Computed values

Q: What does DFT-HSE06 give for ordered Si0.5Sn0.5 in #186?
A: The theoretical band-gap energy is 1.03 eV.

Task: estimate the BEEF-vdW result for SrPd4O8 in #166.
Answer: theoretical band-gap energy 0.00 eV

Task: estimate the r2SCAN+rVV10 result for Ga4AlAsN6 in R3.
Answer: theoretical band-gap energy 1.01 eV

Task: estimate the DFT-PBEsol result for Y4GeBiSe2 in Imma (at 1 GPa).
Answer: theoretical band-gap energy 0.00 eV

Task: estimate the TPSSh result for Cd5MgSe4Te2 in #156.
Answer: theoretical band-gap energy 1.05 eV

Q: What does TM give for PtTaNbTe6 in Cm?
A: The theoretical band-gap energy is 0.00 eV.

Task: estimate the MACE-MPA-0 (machine-learned potential) result for Co4Fe3Pd in #187 (remark: without LO-TO splitting).
Answer: ω_max(Γ) 239 cm⁻¹

Q: What does DFT-r2SCAN give for Hf2Ir2Co2InPb in #115?
A: The E_f is -0.46 eV/atom.

Task: estimate the optB88-vdW result for PtTa2Te5Se in #8.
Answer: N(E) within ~0.2 eV of EF 0.218 states/eV per atom

Task: estimate the SG4 result for BaSrRhGe in R3m.
Answer: volume 34.0 Å³ per atom

Task: estimate the DFT-HSE06 result for Fe2Ni9Ge in #123.
Answer: volume 11.3 Å³ per atom

Task: estimate the DFT-PBEsol result for ZnAl5 in #65.
Answer: lowest zone-center optical phonon frequency (negative if imaginary) 106.6 cm⁻¹

Q: What does PET-OMAD-S (machine-learned potential) give for HfZnBi in #139 (+3% shear, axes [110] and [001])?
A: The energy difference ΔE with respect to the unstrained lattice is 2.035 meV/atom and the σ_shear is 1.030 GPa.

Q: What does DFT (LDA) give for LuTl3 in #221?
A: The Fermi-surface average of vF is 7.542 10⁵ m/s.

Task: estimate the DFT-r2SCAN result for Pb4Sn3Se7 in #160.
Answer: theoretical density 7.221 g/cc, mean distance to the closest neighbouring atom 3.039 Å, lattice constant a 4.320 Å, c-axis length 74.17 Å and ⟨d⟩ from the Se site to its 6 NNs 3.056 Å

Task: estimate the DFT-r2SCAN result for CsGaCl3 in #221 (optimized from Pm-3m input geometry).
Answer: volume 27.2 Å³ per atom

Task: estimate the TM result for AuCu2Al in #11.
Answer: N(E) within ~0.2 eV of EF 0.275 states/eV per atom

Q: What does MACE-MPA-0 (machine-learned potential) give for Ni3CuSn3 in #8?
A: The E_f is -0.10 eV/atom.

Task: estimate the rev-vdW-DF2 result for PtS2O8 in #12.
Answer: 50th-percentile optical transition energy 5.638 eV

Q: What does DFT-PBEsol give for RbAuCl4 (rubidium tetrachloroaurate(III)) in #15?
A: The volume is 29.0 Å³ per atom.
In the lab, it shows a volume of 29.33 Å³/atom (diffraction).

Q: What does r2SCANh give for Sr3N2 (tristrontium dinitride) in #167?
A: The theoretical Eg (direct) is 1.217 eV.

Q: What does DFT-r2SCAN give for InPbBi in Cm?
A: The N(E) within ~0.2 eV of EF is 0.486 states/eV per atom, the modulus of rigidity (Hill average) is 13.81 GPa, the Young's modulus (Voigt–Reuss–Hill average) is 37.13 GPa, the Poisson's ratio νH in the Hill approximation is 0.345, the polycrystalline P-wave velocity is 2.478 km/s and the transverse acoustic velocity vT in polycrystalline form is 1.207 km/s.

Q: What does HISS give for Mg5Zn in #38 (+1% (100) biaxial strain)?
A: The N(E) within ~0.2 eV of EF is 0.305 states/eV per atom, the energy difference ΔE with respect to the unstrained lattice is 1.324 meV/atom and the average of the two in-plane principal stresses (tension taken as positive) is 0.893 GPa.

Q: What does DFT-PBEsol give for In4SnSe4 in Pa-3 (remark: without LO-TO splitting)?
A: The ω_max(Γ) is 212 cm⁻¹.